Calculated properties

At the HSE06 level, Cs₂Sc₂Sb₂O₇ (P3̄m1) shows a calculated minimum direct energy gap of 4.84 eV, a calculated E_g^SOC of 4.66 eV and a calculated minimum vertical band gap in the presence of SOC of 4.83 eV. At the HSE06 level, K₂NaMnCl₆ (I4/m) shows a calculated minimum direct energy gap of 2.00 eV. At the HSE06 level, CuGeON (Pmc2₁) shows a calculated minimum direct energy gap of 2.70 eV and a calculated E_g^SOC of 2.31 eV. At the HSE06 level, SiH₃Te (P1̄) shows a calculated minimum direct energy gap of 0.55 eV, a calculated E_g^SOC of 0.52 eV and a calculated minimum vertical band gap in the presence of SOC of 0.54 eV. According to HSE06, RaBi₂F₈ (C2/m) has a calculated minimum direct energy gap of 5.74 eV, a calculated E_g^SOC of 4.87 eV and a calculated minimum vertical band gap in the presence of SOC of 4.92 eV. At the HSE06 level, KAsTeO₆ (P312) shows a calculated minimum direct energy gap of 5.11 eV, a calculated E_g^SOC of 4.92 eV and a calculated minimum vertical band gap in the presence of SOC of 5.11 eV. According to HSE06, Rb₂Se₃ (Cmc2₁) has a calculated minimum direct energy gap of 1.66 eV and a calculated E_g^SOC of 1.55 eV. At the HSE06 level, Ba₂BiBr (R3̄m) shows a calculated minimum direct energy gap of 1.45 eV, a calculated E_g^SOC of 0.80 eV and a calculated minimum vertical band gap in the presence of SOC of 1.10 eV. At the HSE06 level, PbTe (Cm) shows a calculated minimum direct energy gap of 1.25 eV, a calculated E_g^SOC of 0.57 eV and a calculated minimum vertical band gap in the presence of SOC of 0.71 eV. Measurements on PbTe (phase not stated) find a band gap of 0.3 eV (298 K, from conductivity slope or optical absorption edge, not stated which). Measurements on PbTe (rocksalt, Fm-3m) find a smallest direct gap of 0.32 eV (300 K). According to HSE06, Sb₂TeS₂ (R3m) has a calculated minimum direct energy gap of 1.05 eV, a calculated E_g^SOC of 0.71 eV and a calculated minimum vertical band gap in the presence of SOC of 0.73 eV. At the HSE06 level, CoV₄S₈ (P6₃/mmc) shows a calculated minimum direct energy gap of 0.80 eV. According to HSE06, BaMo2O2(P2O7)2 (P21/c) has a calculated minimum direct energy gap of 3.40 eV. According to HSE06, K₂Ba(NO₂)₄ (C2/m) has a calculated minimum direct energy gap of 4.16 eV and a calculated E_g^SOC of 4.16 eV. According to HSE06, GeO₂ (R32) has a calculated minimum direct energy gap of 5.39 eV and a calculated E_g^SOC of 5.39 eV. In experiments on GeO2 (rutile, P42/mnm), the band gap is 4.68 eV and the band gap is 4.68 eV (10 K, optical absorption). According to HSE06, CsKPdCl₆ (P312) has a calculated minimum direct energy gap of 2.92 eV and a calculated E_g^SOC of 2.89 eV. According to GW (G₀W₀@HSE06), TiNbO₄ (I4₁md) has a calculated minimum direct energy gap of 1.49 eV, a calculated E_g^SOC of 1.47 eV, a quasi-particle pole strength at the valence band top of 0.71 and a renormalisation factor Z at the conduction-band minimum of 0.78. At the HSE06 level, clinopyroxene ZnSiO₃ shows a calculated minimum direct energy gap of 5.70 eV and a calculated E_g^SOC of 5.55 eV. According to HSE06, Li₄HfRuO₆ (C2) has a calculated minimum direct energy gap of 1.76 eV. According to HSE06, Mg₂CdSe₃ (Cc) has a calculated minimum direct energy gap of 2.89 eV, a calculated E_g^SOC of 2.76 eV and a calculated minimum vertical band gap in the presence of SOC of 2.76 eV. At the HSE06 level, LaAlV₂O₈ (P3̄m1) shows a calculated minimum direct energy gap of 4.85 eV and a calculated E_g^SOC of 4.82 eV. According to HSE06, ordered K₃OBr₀.₅Cl₀.₅ (Cmmm) has a calculated minimum direct energy gap of 2.32 eV and a calculated E_g^SOC of 2.32 eV. According to r²SCAN+rVV10, K₃PaU₂As₆ (C2/m) has a calculated minimum direct energy gap of 0.88 eV and a calculated E_g^SOC of 0.77 eV. According to HSE06, AgAlSi₃O₈ (P1̄) has a calculated minimum direct energy gap of 4.98 eV and a calculated E_g^SOC of 4.80 eV. At the r²SCAN+rVV10 level, C10H7N5O2 (Cc) shows a calculated minimum direct energy gap of 1.58 eV.